Task: estimate the HSE06+D3 result for SbF₃ (antimony trifluoride) [Ama2, No. 40] (under 0.5 GPa).
Answer: lattice constant a 7.066 Å, lattice constant b 7.360 Å, density 4.619 g/cm³, mean distance to the nearest neighbour 1.972 Å, shortest distance from F to its first shell of neighbours 1.970 Å and longest distance from F to its first shell of neighbours 1.974 Å
As measured, SbF3 (Ama2) has a = 7.26, b = 7.46, c = 4.95 Å (diffraction, on the paper's own axes). As measured, SbF3 (orthorhombic, Ama2) at ambient pressure has a density of 4.379 g/cm³ (294 K).